Simulation summary

DFT-r2SCAN run on K4MnO4 [P-1] (remark: without LO-TO splitting) finished: highest optical phonon frequency at Γ = 690 1/cm
DFT-r2SCAN run on IrGeAs [P21/c], (20-1) surface finished: surface energy = 1.44 J m⁻²
Boltzmann equation in r2SCAN run on HfMoSb4 [Cm, No. 8] finished: Wigner coherence term as a fraction of the total lattice thermal conductivity at 300 K (r2SCAN, Boltzmann transport) = 0.69 %, mode-averaged phonon linewidth normalized by frequency at 300 K with the r2SCAN meta-GGA = 0.6 %
DFT-HSE06 run on CaLa2TiO6 [P2_1/c, No. 14] finished: formation enthalpy = -3.41 eV/atom
DFT-r2SCAN run on SbO(PO4) [P2_12_12_1, No. 19] finished: r2SCAN-BTE κl ∥ a at 300 K = 9.96 W/(m·K), lattice thermal conductivity along the b axis at 300 K (BTE, r2SCAN) = 4.30 W/(m·K), r2SCAN BTE lattice thermal conductivity along c at 300 K = 5.95 W/(m·K), Λ at κ_cum/κL = 0.5 (r2SCAN phonon BTE, 300 K) = 49.6 nm, isotopically pure average lattice thermal conductivity at 300 K (r2SCAN, BTE) = 6.77 W/(m·K), τ_4ph⁻¹/τ_tot⁻¹ for heat-carrying modes (r2SCAN-BTE, T = 300 K) = 11.9 %
DFT-r2SCAN run on C15 SrRh2 finished: rms Fermi velocity = 4.18 10⁵ m/s, plasma energy along the a direction = 4.38 eV, b-axis plasma frequency = 4.38 eV, ωp (E ∥ c) = 4.38 eV
anisotropic Eliashberg theory in PBEsol run on LaRhGa4Ge2 [P4/mmm, No. 123] finished: superconducting transition temperature from anisotropic Eliashberg theory = 1.4 K
r2SCAN+rVV10 run on BiPO4 [P2_1/m, No. 11] finished: crystal density = 6.34 g/cm3, energy above the lowest-energy combination of other phases = 10 meV per atom, cohesive energy of the solid = 5.06 eV/atom; vs measured: density = 6.323 g/cm³
DFT-r2SCAN run on CaGa2Te4 [Cccm, No. 66], (1 3 1) slab finished: surface energy = 0.28 J m⁻²
DFT-r2SCAN run on cubic BaSnO3 [Pm-3m, No. 221] finished: calculated band gap = 1.57 eV; vs measured: band gap = 3.17 eV (cubic perovskite, single crystal, 5 K, optical absorption)
Boltzmann equation in r2SCAN, with W's mass set to 96 run on DyWB4 [Pbam, No. 55], temperature: 300, mass of: W, mass: 96.0 finished: off-diagonal share of the phonon thermal conductivity at 300 K from r2SCAN Boltzmann transport with one atomic species assigned a different mass = 0.76 %, r2SCAN BTE 4ph share of heat-carrying phonon scattering at T = 300 K with mass substitution on one element = 1.3 %, phonon MFP at 50% κL accumulation at 300 K from the r2SCAN BTE with the atomic mass of one element modified = 308.3 nm, κL along a at 300 K (BTE, r2SCAN, one element's mass modified) = 31.08 W/(m·K), r2SCAN lattice thermal conductivity κ_lat in the b direction at 300 K from the Boltzmann transport equation with one element's mass altered = 29.21 W/(m·K), r²SCAN Boltzmann transport lattice thermal conductivity κ_lat along c at 300 K with an artificial mass for one element = 38.51 W/(m·K)
DFT-r2SCAN run on alumotantite (AlTaO4) finished: r2SCAN-BTE κl ∥ a at 300 K = 13.99 W/(m·K), lattice thermal conductivity along the b axis at 300 K (BTE, r2SCAN) = 6.96 W/(m·K), r2SCAN BTE lattice thermal conductivity along c at 300 K = 12.56 W/(m·K), Λ at κ_cum/κL = 0.5 (r2SCAN phonon BTE, 300 K) = 47.4 nm, isotopically pure average lattice thermal conductivity at 300 K (r2SCAN, BTE) = 11.22 W/(m·K), τ_4ph⁻¹/τ_tot⁻¹ for heat-carrying modes (r2SCAN-BTE, T = 300 K) = 4.8 %; vs measured: AlTaO4 (C2/m): thermal conductivity = 3.9 W/(m K) (polycrystal, 94.5% dense, 298 K, laser flash with DSC heat capacity)
r2SCAN+rVV10 run on AlAsO3 [Pnma, No. 62] finished: average volume per atom = 9.8 Å^3/atom
DFT-r2SCAN run on ZrSnTe4 [P2/m, No. 10] finished: magnetic moment = 0.00 Bohr magnetons per atom
DFT-HSE06 run on ordered CdSn0.5Ge0.5P2 [I-4, No. 82] finished: average volume per atom = 24.0 Å^3/atom
DFT-r2SCAN run on SrCu4Si3 [P4/mmm, No. 123] finished: formation enthalpy = -0.20 eV/atom